DFT (LDA) run on rhombohedral Cu4SrAs2(10-10) (R-3m, no. 166), 4.9 Å thin film finished: vacuum work function = 4.03 eV
DFT-r2SCAN run on ordered InSe0.5S0.5, As_Se in a sheet, 1/8 substitution finished: total spin magnetic moment of the cell = 1 Bohr magnetons, largest atomic spin magnetic moment = 0.257 Bohr magnetons
DFT-PBE run on ordered Sb2Se1.5Te1.5, Bi_Te (site 2 of 3) in a sheet, x_Bi = 16.7% (remark: doubtful) finished: vacuum work function = 4.83 eV
PBE+D3(BJ) run on HfZrBr4Cl4 (P2) finished: mean shortest distance from Cl to any other atom = 2.412 Å, mean shortest distance from Br to any other atom = 2.553 Å
SevenNet-0 (machine-learned potential) run on tetragonal ordered SrZr0.5Ti0.5O3 (I4/m, no. 87) finished: mean atomic volume = 13.3 Å3/atom
DFT-PBEsol run on Fe2CoO3, (001) film, about 13 Å thick, with Ni for the outermost Fe finished: ⟨dNN⟩ = 2.056 Å, out-of-plane distance between the outermost atoms = 10.48 Å, shortest interatomic distance between a substituted site and the remainder of the film = 2.026 Å
DFT-PBE run on CaF2 (Fm-3m), S substituting for F, 1 in 16 finished: total spin magnetic moment of the cell = 1 Bohr magnetons, largest atomic spin magnetic moment = 0.608 Bohr magnetons
DFT-PBEsol run on w-AlN, Cd_Al, 1/18 substitution finished: total spin magnetic moment of the cell = 0.999 Bohr magnetons, largest atomic spin magnetic moment = 0.117 Bohr magnetons
HSE06@PBE run on monoclinic AlGa2Li3O6 (C2/m, no. 12) finished: theoretical band gap = 6.27 eV
DFT-PBE run on LuPtIn (P-62m) finished: DOS within ~0.4 eV of EF = 0.569 states/eV per atom
DFT-PBEsol run on trigonal Al3PAs2 (P3m1, no. 156), Sn_Al (next to 3 As and 1 P), x_Sn = 3.7% finished: cell length a = 3.975 Å, c lattice constant = 9.742 Å, average distance from the dopant site to its 4 nearest neighbors = 2.582 Å, atomic volume change ΔΩ/Ω0 = 0.660 %
DFT-PBEsol run on trigonal SnGe2SSe2 (P3m1, no. 156) finished: cell length a = 3.949 Å, c lattice constant = 9.977 Å
r²SCAN+rVV10 run on MoSTe (P3m1), I substituting for Te (site 4 of 4), 25% I finished: DOS within ~0.4 eV of EF = 0.228 states/eV per atom
DFT-PBEsol run on WMoGeSi3 (P4mm), (110) surface, 6.8 Å film finished: vacuum work function = 4.38 eV
DFT-PBEsol run on trigonal Te (P3121) finished: mean atomic volume = 31.7 Å3/atom [measured: volume 33.94 Å³/atom (diffraction)]
PBE+D3(BJ) run on rhombohedral GaTlSeTe (R3m, no. 160) finished: cell length a = 4.110 Å, c lattice constant = 24.49 Å, density = 6.684 g/cc, ⟨dNN⟩ = 2.674 Å, average interlayer spacing = 8.162 Å
DFT-PBE run on N-phase NbNaO3(11-20), 8.1 Å thin film finished: E_vac − E_CBM = 4.28 eV
DFT-PBEsol run on MoRe3S4Te4 (R3m), neutral Re interstitial, 48-atom cell, from the pure elements finished: E_form = 3.96 eV
HSEsol run on monoclinic Ta2YLaO8 (P2, no. 3) finished: theoretical largest energy gap near the Fermi level = 5.450 eV, theoretical energy gap between occupied and unoccupied states = 5.450 eV
DFT-PBE run on monoclinic ordered ZnSn0.5Si0.5N2 (Pc, no. 7) finished: electron band mass = 0.19 m_0
rev-vdW-DF2 run on hexagonal ordered W0.5Mo0.5S2 (P-6m2, no. 187), Sb_S (next to 3 W), 1/16 substitution (remark: doubtful: it includes the strain energy of another functional's geometry) finished: substitution energy = 2.86 eV
WC run on VCo2Al (Fm-3m), (110) surface, 8.0 Å film finished: total magnetic moment per atom = 0.03 Bohr magnetons per atom
vdW-DF-cx run on rhombohedral GaCuTe2 (R3m, no. 160), P_Te (next to 1 Cu and 3 Ga), x_P = 7.14% finished: DOS within ~0.4 eV of EF = 0.180 states/eV per atom
MACE-MPA-0 (machine-learned potential) run on trigonal ZnPbO2 (P3121, no. 152) finished: ΔHf = -1.26 eV per atom